Computed values

Sr$_3$SiO$_5$ (I4/mcm) was studied in r2SCAN+rVV10, where its volume equals 14.0 Å³/atom. Experimentally, Sr3SiO5 (P4/ncc) has a volume of 14.32 Å³/atom (diffraction).
Within DFT-HSE06, ordered GdGa$_{0.125}$Al$_{0.875}$O$_3$ (P$\bar{1}$) is found to have a theoretical band gap of 6.95 eV.
M-fergusonite PrNbO$_4$ was studied in DFT-r2SCAN, where its volume equals 13.7 Å³/atom.
Within DFT-r2SCAN, Sr2P2S6 (P21/c) is found to have a bulk modulus of 32 GPa.